DFT results

## PbMoF6 [I4/m, #87]
r2SCAN results
volume: 20 Å³ per atom

## Ir5Au [Cmmm, #65]
PBEsol results
volume: 15 Å³ per atom

## BiZnPTe [R-3m, #166], biaxially strained by -1% in the (0001) plane
r²SCAN+D3(BJ) results
volume: 25 Å³ per atom

## Gd2C [R-3m], -1% uniaxial strain along [0001]
HSE06 results
volume: 24 Å³ per atom

## Cd4Hg2SeTe5 [Cm, #8], at a pressure of 2 GPa
HSE06 results
volume: 33 Å³ per atom

## CaCd [Pnma, #62]
r2SCAN results
volume: 30 Å³ per atom

## RuNiCu [Imm2]
r2SCAN results
volume: 12 Å³ per atom

## Pt2PdFe9 [P4/mmm, #123], -1.5% [001] uniaxial strain
PBEsol results
volume: 12 Å³ per atom

## AgHg2InSe2S2 [Cm, #8]
PET-OMat-S (machine-learned potential) results
volume: 28 Å³ per atom

## M-fergusonite LuNbO4, +2% [010] uniaxial strain
r²SCAN+SOC results
volume: 12 Å³ per atom

## Be3Hg5S7Se [P3m1, #156]
PET-OMat-S (machine-learned potential) results
volume: 22 Å³ per atom

## bcc Si
MS2 results
volume: 14 Å³ per atom
lab value: Si (Fd-3m): volume = 20.02 Å³/atom (298 K, diffraction)

## FeNiPt2 [P-1, #2]
PBEsol results
volume: 13 Å³ per atom

## AgNbO3 [C2/m, #12]
PET-OMAD-S+D3(BJ) (machine-learned potential) results
volume: 13 Å³ per atom
lab value: AgNbO3 (Pbcm): volume = 12.15 Å³/atom (292 K, diffraction)

## tetragonal PdF2, Pnnm before geometry optimization
vdW-DF2 results
volume: 15 Å³ per atom
lab value: volume = 13.87 Å³/atom (diffraction)

## TaW3 [Immm, #71], biaxially strained by +3% in the (100) plane
PBEsol results
volume: 17 Å³ per atom